Simulation summary

* hexagonal gallium monosulfide: r2SCANh computed lowest direct bandgap 2.653 eV [expt.: smallest direct gap = 2.92 eV (modulated reflectance at room temperature)]
* GeSiO4 (space group Cmmm): HSE06 hybrid DFT computed lowest direct bandgap 5.105 eV